Volume: theory against experiment

### CsHSO4 (P21/c)
| source | value | notes |
|---|---|---|
| experiment | 16.35 Å³/atom | diffraction |
| experiment | 16.34 Å³/atom | diffraction |
| r2SCAN | 16.44 Å³/atom | calculated |
| PBE+D3(BJ) | 15.89 Å³/atom | calculated |
| PBEsol | 16.17 Å³/atom | calculated |

### calcium-ferrite-type CaCr2O4
| source | value | notes |
|---|---|---|
| experiment | 10.23 Å³/atom | diffraction |
| PBE+U | 10.74 Å³/atom | calculated |
| r2SCAN | 10.2 Å³/atom | calculated |
| r2SCAN+U | 10.25 Å³/atom | calculated |

### scheelite-type SrZnF4
| source | value | notes |
|---|---|---|
| experiment | 14.42 Å³/atom | diffraction |
| PBE | 15.12 Å³/atom | calculated |
| PBEsol | 14.29 Å³/atom | calculated |
| HSE06 | 14.7 Å³/atom | calculated |

### Ca4O(PO4)2 (P21)
| source | value | notes |
|---|---|---|
| experiment | 13.29 Å³/atom | diffraction |
| r2SCAN | 13.14 Å³/atom | calculated |

### C11H13ON4Cl (P1)
| source | value | notes |
|---|---|---|
| experiment | 9.87 Å³/atom | 293 K, diffraction |
| r2SCAN+rVV10 | 9.18 Å³/atom | calculated |

### (CH6N3)(H2AsO4) (P21/c)
| source | value | notes |
|---|---|---|
| experiment | 9.58 Å³/atom | 295 K, diffraction |
| PET-MAD-S 1.6+D3(BJ) (machine-learned potential) | 9.133 Å³/atom | calculated |
| HSE06+D3 | 9.252 Å³/atom | calculated |
| rVV10 | 9.357 Å³/atom | calculated |

### 16H polytype of CdI2 (P63mc)
| source | value | notes |
|---|---|---|
| experiment | 35.47 Å³/atom | diffraction |
| LDA | 34.21 Å³/atom | calculated |
| PET-MAD-S 1.6+D3(BJ) (machine-learned potential) | 35.52 Å³/atom | calculated |
| HSE06+D3 | 37.23 Å³/atom | calculated |

### CsHoSiS4 (P212121)
| source | value | notes |
|---|---|---|
| experiment | 26.58 Å³/atom | diffraction |
| r2SCAN | 26.99 Å³/atom | calculated |
| r2SCAN+rVV10 | 26.16 Å³/atom | calculated |

### AgCN4H4 (P-1)
| source | value | notes |
|---|---|---|
| experiment | 10.33 Å³/atom | 298 K, diffraction |
| r2SCAN+rVV10 | 9.33 Å³/atom | calculated |

### C3H8Cl4N2O2W (P21/c)
| source | value | notes |
|---|---|---|
| experiment | 13.45 Å³/atom | 100 K, diffraction |
| r2SCAN+rVV10 | 12.85 Å³/atom | calculated |

### Sr3TaAs3O (Pnma)
| source | value | notes |
|---|---|---|
| experiment | 27.70 Å³/atom | 293 K, diffraction |
| HSE06 | 28.04 Å³/atom | calculated |
| r2SCAN+rVV10 | 27.61 Å³/atom | calculated |
| r2SCAN | 28.02 Å³/atom | calculated |

### kilchoanite (Ca3Si2O7)
| source | value | notes |
|---|---|---|
| experiment | 13.29 Å³/atom | diffraction |
| experiment | 13.35 Å³/atom | diffraction |
| r2SCAN | 13.31 Å³/atom | calculated |

### PbFe2(P2O7)2 (P-1)
| source | value | notes |
|---|---|---|
| experiment | 12.16 Å³/atom | 298 K, diffraction |
| r2SCAN+U | 12.37 Å³/atom | calculated |

### C6H8ClNO2 (P-1)
| source | value | notes |
|---|---|---|
| experiment | 9.67 Å³/atom | 200 K, diffraction |
| r2SCAN+rVV10 | 9.13 Å³/atom | calculated |

### KSnF3 (P-1)
| source | value | notes |
|---|---|---|
| experiment | 19.00 Å³/atom | 293 K, diffraction |
| r2SCAN | 18.65 Å³/atom | calculated |
| r2SCAN+rVV10 | 17.89 Å³/atom | calculated |

### SbI3Cl8 (P-1)
| source | value | notes |
|---|---|---|
| experiment | 31.29 Å³/atom | diffraction |
| LDA | 28.54 Å³/atom | calculated |
| r2SCAN+D3(BJ) | 31.35 Å³/atom | calculated |
| r2SCAN+rVV10 | 31.06 Å³/atom | calculated |